DFT results

compound, symmetry, system, method, result, experiment
NaAlSe2S, "Cm, #8", -, HSEsol, theoretical smallest direct gap 0.921 eV; hole mass (harmonic mean over directions) 0.151 m_e, -
Mg6PbO8, "Fm-3m, #225", -, DD-RSH-CAM, theoretical smallest direct gap 5.520 eV, -
WMoO6, R3m, at 6 GPa, revPBE0, theoretical smallest direct gap 4.200 eV, -
In5Al3P8, "Cm, #8", -, BEEF-vdW, theoretical smallest direct gap 1.245 eV, -
Cd3S2Se, "Immm, #71", -, rSCAN, theoretical smallest direct gap 0.274 eV, -
PbBi2SnO6, "R3, #146", -, B1WC, theoretical smallest direct gap 3.428 eV, -
RuC4O4, Ibam, -, HSE, theoretical smallest direct gap 3.134 eV, -
calcite-type GaBO3, -, uniaxially strained by +1.6% along [0001], HSE06@PBE, theoretical smallest direct gap 5.914 eV, -
cubic Si3N4, -, uniaxially strained by +1.5% along [111], DD-r2SCANH, theoretical smallest direct gap 5.274 eV, "unstrained Si3N4 (cubic spinel, Fd-3m): band gap 4.8 eV (powder, soft X-ray absorption and emission spectroscopy)"
cubic antiperovskite Sr3GeO, "Pm-3m, #221", -, HSE, theoretical smallest direct gap 0.258 eV, -
Mg2PbS3, "P-3m1, #164", -, HSE, theoretical smallest direct gap 2.627 eV, -
anhydrite (CaSO4), Cmcm, +1.6% uniaxial strain along [100], rVV10, theoretical smallest direct gap 6.398 eV, -
CaCdZn2Te4, "R3m, #160", -, HSE, theoretical smallest direct gap 1.675 eV, -
K2S, Pnma, -, r2SCAN+D4, theoretical smallest direct gap 2.945 eV, -
Rb2LiScF6, Fm-3m, -, M08-HX, theoretical smallest direct gap 12.61 eV, -
K2SnBr4, "C2/m, #12", -, LDA, theoretical smallest direct gap 2.312 eV, -
TeO2, "C2, #5", -, HSE, theoretical smallest direct gap 3.941 eV, "TeO2 (alpha-TeO2 (paratellurite), P41212): smallest direct gap 3.79 eV (powder, diffuse reflectance spectroscopy)"
zinc blende AlN, -, -, DD-r2SCANH, theoretical smallest direct gap 6.479 eV, "AlN (F-43m): smallest direct gap 5.93 eV (film, spectroscopic ellipsometry)"
BeCd3Te3S, "Cm, #8", -, HSE, theoretical smallest direct gap 1.845 eV, -
HfO2, Pca21, "-3% biaxial strain in the (001) plane, other dimensions held", GGA-PBEsol, theoretical smallest direct gap 4.472 eV, unstrained HfO2 (phase not stated): smallest direct gap 5.9 eV
CdTlAs3O6, "R3, #146", -, HSE, theoretical smallest direct gap 4.063 eV, -
MgHgZn2Se4, R3m, -, r2SCAN0+SOC, theoretical smallest direct gap 2.079 eV, -
SiCN2, "Pmn2_1, #31", (001)-plane biaxial strain: +2%, DD-r2SCANH, theoretical smallest direct gap 3.776 eV, -
Mg2CdZnSe4, "P-4m2, #115", (110)-plane biaxial strain: -2%, HSE, theoretical smallest direct gap 2.662 eV, -